Simulation summary

We ran r²SCANh on wurtzite zinc selenide (P63mc) and found that its calculated smallest direct gap is 2.530 eV. Experimentally, it has a band gap of 2.8 eV (wurtzite, 300 K, direct). When gallium(III) sulfide (Imm2) (+0.5% biaxial strain in the (001) plane) is calculated with B1WC, the calculated smallest direct gap is 2.645 eV. Experiment gives unstrained Ga2S3 (Cc) a band gap of 3.4 eV. When Bi2Br4ICl (Cm) is calculated with DD-r²SCANH, the calculated smallest direct gap is 4.341 eV. When KNa2P (R3m) is calculated with SCAN, the calculated smallest direct gap is 0.445 eV. When PCl2Br (P1) (on the lattice of AsCl2Br) is calculated with HSE06+D3(BJ), the calculated smallest direct gap is 3.750 eV. When Rb2TlGaSe6 (Cm) (on the lattice of K2TlGaSe6) is calculated with DFT-HSE06, the calculated smallest direct gap is 0.738 eV. We ran DFT-HSE06 on ZrS2 (Fd-3m) and found that its calculated smallest direct gap is 1.254 eV. When TiSi2C3 (P3m1) (-1% uniaxial strain along [0001]) is calculated with B3PW91, the calculated smallest direct gap is 2.470 eV. We ran r²SCANh on BeZn3Te4 (P3m1) and found that its calculated smallest direct gap is 2.660 eV. When scandium vanadate (C2/m) is calculated with DFT-HSE06, the calculated smallest direct gap is 3.947 eV. Measurements on ScVO4 (I41/amd) find an optical gap of 3.49 eV (77 K, lowest band of the luminescence excitation spectrum). When chalcopyrite BeGeN2 (+1.6% biaxial strain in the (001) plane) is calculated with HSE03, the calculated smallest direct gap is 4.102 eV. Experimentally, unstrained BeGeN2 (Pmc21) has a band gap of 4.9 eV (powder, diffuse reflectance). When SrPtO3 (Cmcm) is calculated with DFT-HSE06, the calculated smallest direct gap is 2.764 eV. We ran DFT-HSE06 on RbHgScF6 (P312) and found that its calculated smallest direct gap is 5.413 eV. When CdGeN2 (I-42d) is calculated with WC, the calculated smallest direct gap is 0.745 eV. When Cu2HgSiS4 (Pc) is calculated with r²SCAN+SOC, the calculated smallest direct gap is 1.029 eV. When Al6P2AsSb3 (P3m1) is calculated with DFT-HSE06, the calculated smallest direct gap is 0.918 eV. We ran DFT-HSE06 on Cs2NaTa3O9 (P-3m1) and found that its calculated smallest direct gap is 3.327 eV. When wurtzite aluminum arsenide (-2.4% uniaxial strain along [0001]) is calculated with DD-PBE0, the calculated smallest direct gap is 2.091 eV. When unstrained AlAs (F-43m) is measured, the smallest direct gap is 3.1 eV (300 K, at Gamma). When ordered In0.2Al0.8Sb0.6As0.4 (R3m) is calculated with DFT-HSE06, the calculated smallest direct gap is 1.096 eV and the hole mass (harmonic mean over directions) is 0.210 m_e. We ran DFT-r2SCAN on Au2TiSe3 (Imm2) and found that its calculated smallest direct gap is 0.694 eV. We ran DFT-HSE06 on ordered Mg0.25Cd0.25Hg0.5Se (P3m1) and found that its calculated smallest direct gap is 0.751 eV. When Ge6Se2Te3S (C2) (on the lattice of Sn6Se2Te3S) is calculated with DFT-HSE06, the calculated smallest direct gap is 0.924 eV. We ran DFT-r2SCAN on AgAlO2 (P63/mmc) (+2.25% uniaxial strain along [1-100]) and found that its calculated smallest direct gap is 3.008 eV. We ran M11 on half-Heusler LiZnAs (F-43m) (+2% uniaxial strain along [110]) and found that its calculated smallest direct gap is 5.724 eV. When unstrained LiZnAs (F-43m) is measured, the band gap is 1.5 eV (direct).